Calculated properties

Crystal; Symmetry; System; Theory; Remark; Result; experimental value
cubic BAs; F-43m, #216; -; DFT (r2SCAN); -; mean atomic volume 14 Å3/atom; volume = 13.63 Å³/atom (diffraction)
SnCoLi2O4; P2/m, #10; -; hybrid DFT (HSE06); -; mean atomic volume 10 Å3/atom; -
Ga5P4Sb; R3m, #160; -; DFT (r2SCAN); -; mean atomic volume 22 Å3/atom; -
ScInAlN3; P3m1; -; PET-OMAD-S (machine-learned potential); -; formation energy from the elements -1.0 eV atom⁻¹; -
InGaN2; R-3m; +1.6% biaxial strain in the (10-10) plane, other dimensions held; GFN1-xTB (tight binding); -; "E(ε) − E(0) 5.429 meV/atom; mean in-plane normal stress in the tension-positive convention 4.163 GPa"; -
Au2NbHf5; P-4m2, #115; -; r2SCAN+rVV10; -; mean atomic volume 19 Å3/atom; -
V2MoCr; Fm-3m; -; DFT (LDA); -; lowest zone-center optical phonon frequency (negative if imaginary) 250.8 cm⁻¹; -
Hg3Zn4S7; I-4m2; -; TASK; -; m_h* (harmonic average over directions) 0.376 m_0; -
Be2C3; Pnnm, #58; -; DFT-PBEsol; -; "lowest zone-center optical phonon frequency (negative if imaginary) 257.5 cm⁻¹; average high-frequency dielectric constant 7.527; directionally averaged long-wavelength refractive index 2.744"; -
HfFeF6; R-3m, #166; -; DFT-PBEsol; without LO-TO splitting; highest phonon wavenumber at q = 0 (without LO–TO splitting) 640 cm⁻¹; -
GaAlPt5; P4/mmm, #123; -; DFT (r2SCAN); -; mean atomic volume 16 Å3/atom; -
ScZnSe2; R-3m, #166; fixed MgScSe2 cell; HISS; without LO-TO splitting; highest phonon wavenumber at q = 0 (without LO–TO splitting) 294 cm⁻¹; -
CuMo; P21/m, #11; fixed MoAg cell; SCAN; -; DOS within ~0.2 eV of E_F 0.547 states/eV per atom; -
FeCl4; Cmmm, #65; -; rVV10; -; maximum spin magnetic moment on a single atom 1.661 μ_B; -
Ta3Mo; Fm-3m; -; DFT (r2SCAN); -; "ρ_calc 15.33 g cm⁻³; avg. NN distance r_NN 2.822 angstrom; cell length a 6.517 angstrom; mean bond length between the Mo site and its 8 nearest neighbours 2.822 angstrom"; -
Sn2Ca2GeP; P4mm, #99; -; DFT (r2SCAN); -; "ρ_calc 4.366 g cm⁻³; avg. NN distance r_NN 2.648 angstrom; cell length a 4.231 angstrom; lattice constant c 8.947 angstrom; mean distance between the Ge site and its first-shell neighbors 2.529 angstrom"; -